PBEsol gives AlBPSb (space group P3m1) an elastic stiffness coefficient c13 of 33.32 GPa, an elastic stiffness coefficient c33 of 225.1 GPa, an elastic stiffness coefficient c44 of 41.66 GPa, a VRH Poisson's ratio of 0.234, an empirical Vickers hardness estimate of 8.866 GPa and a polycrystalline longitudinal elastic wave velocity v_l of 6.419 km s⁻¹.

PBE gives GeNbTi (space group P3m1) a formation enthalpy of -0.08 eV atom⁻¹.

PBE+SOC gives hcp osmium a calculated band gap of 0.00 eV. As measured, it has a band gap of 0 eV (a metal, no gap).

LDA gives rock-salt lanthanum antimonide (space group Fm-3m) an average v_F of 5.967 10⁵ m/s.

r²SCAN gives HfTi2CN2 (space group P-3m1) a volume of 10.5 A^3/atom.

PBEsol predicts that B4ScY (space group Pmmm) has a D_calc of 4.507 g cm⁻³, a mean nearest-neighbor separation of 2.073 angstrom, a mean interatomic distance between yttrium and its 12 nearest neighbouring atoms of 2.627 angstrom and a mean interatomic distance between scandium and its 12 nearest neighbouring atoms of 2.584 angstrom.

PBEsol predicts that Al2CaSi2 (space group P-3m1) has a bulk elastic modulus of 65 GPa.

PBEsol gives AlBN2 (space group P3m1) a formation enthalpy of -1.07 eV atom⁻¹.